Compound  Symmetry  Case  Theory  Remark  Result  lab value
hexagonal NiS  -  -  DFT (PBEsol)  -  average volume per atom 12.7 Å^3/atom  volume = 13.60 Å³/atom (diffraction)
delta′-NbN  P6_3/mmc, No. 194  at 8 GPa  DFT (r2SCAN)  -  average volume per atom 10.4 Å^3/atom  NbN (P63/mmc) at ambient pressure: volume = 10.55 Å³/atom (diffraction)
AuCu3-type YIn3  Pm-3m  at 2 GPa  DFT (PBEsol)  -  lattice constant a 4.521 angstrom; mass density 7.785 g/cm^3; mean nearest-neighbour distance 3.197 angstrom; minimum distance from In to its nearest neighbors 3.197 angstrom; maximum first-shell In–neighbour separation r_max 3.197 angstrom; change in cell volume -2.867 %  YIn3 (Pm-3m) at ambient pressure: a = 4.594 Å (300 K, X-ray diffraction)
In2AlSbAs2  I-4m2, No. 119  -  PET-OMAD-S (machine-learned potential)  -  compression modulus 51 GPa  -
WMoN  I-4m2, No. 119  lattice parameters set to TiMoN values  vdW-DF-cx  -  average DOS within approximately ±0.2 eV of the Fermi level 0.640 states/eV per atom  -
ordered In0.25Ga0.75Sb  P-4m2, No. 115  -  DFT (LDA)  -  average volume per atom 29.0 Å^3/atom  -
L21 ScPd2In  -  -  rev-vdW-DF2  -  average DOS within approximately ±0.2 eV of the Fermi level 0.508 states/eV per atom; mean Fermi speed 6.411 10⁵ m/s  -
In2AsN  P-4m2, No. 115  -  DFT (r2SCAN)  -  calculated energy gap 0.00 eV  -
AuAg2Sb  P-3m1, No. 164  -  DFT (PBEsol)  -  ρ_0λ within the basal plane 9.286 10⁻¹⁶ Ω m²; ρ_0 × λ (∥ c) 12.08 10⁻¹⁶ Ω m²  -
NiCuAl3  P3m1  -  SevenNet-0 (machine-learned potential)  -  lowest zone-centre optic mode frequency (negative when imaginary) 109.7 1/cm  -
B2 ScPt  -  -  DFT (r2SCAN)  -  average volume per atom 17.7 Å^3/atom  volume = 17.48 Å³/atom (diffraction)
sudburyite (PdSb)  -  -  DFT (r2SCAN)  -  average volume per atom 20.6 Å^3/atom  volume = 20.10 Å³/atom (diffraction)
RbLiO  P4/nmm  -  DFT (PBEsol)  doubtful  static k value 9.6  -
hcp Sn  -  -  DFT (r2SCAN)  doubtful  mean Fermi speed 13.07 10⁵ m/s  -
NiRhAl2  P4/mmm  -  DFT (PBEsol)  -  mass density 7.122 g/cm^3; mean nearest-neighbour distance 2.537 angstrom; lattice constant a 4.175 angstrom; lattice parameter c 2.884 angstrom; mean distance between the nickel site and the 12 closest atoms 2.664 angstrom  -
CsCl-type MgRh  -  -  DFT (r2SCAN)  -  electron-phonon coupling constant λ 0.193; electron mean free path (EMFP) at room temperature 18.01 nm  -